{"formula": "ordered Ga0.5Al0.5As0.5P0.5", "sg": "R3m, #160", "case": "vanadium at the aluminum position", "xc": "the study of a defect (r2SCAN, against HSE06's band edges)", "defect formation energy at mid-gap under the most favorable growth conditions [eV]": 1.55}
{"formula": "wurtzite MgSe", "sg": "P6_3mc, #186", "case": "neutral magnesium monovacancy", "xc": "r2SCAN+rVV10", "change in net magnetic moment per vacancy [μB]": 0.00}
{"formula": "Zn3In2Se6", "sg": "R3, #146", "case": "(11-20) facet", "xc": "r2SCAN+rVV10", "surface energy γ [J m-2]": 0.58}
{"formula": "RbTlSe3", "sg": "P2_1/c, #14", "xc": "DFT-HSE06", "theoretical minimum direct band gap [eV]": 1.69, "theoretical band-gap energy (incl. SOC) [eV]": 1.65}
{"formula": "ordered MgTe0.25Se0.75", "sg": "Pmn2_1, #31", "case": "ion: Mn2+, site: Mg", "xc": "r2SCAN+U, scaled to measurement", "r²SCAN+U emission energy E_em of Mn²⁺ [eV]": 2.306}
{"formula": "Ti2N", "sg": "P4/mmm", "xc": "DFT-r2SCAN", "formation energy from the elements [eV/atom]": -1.35, "observed": "Ti2N (P42/mnm): formation enthalpy -397.4 kJ/mol (handbook value quoted as experimental)"}
{"formula": "mullite-type Bi2Al4O9", "xc": "HSE06 with spin-orbit coupling where it matters, over all directions", "average electron effective mass [m_0]": 0.65}
{"formula": "La2MgRu2", "sg": "C2/c, #15", "case": "(110) facet", "xc": "DFT-r2SCAN", "surface energy γ [J m-2]": 1.03}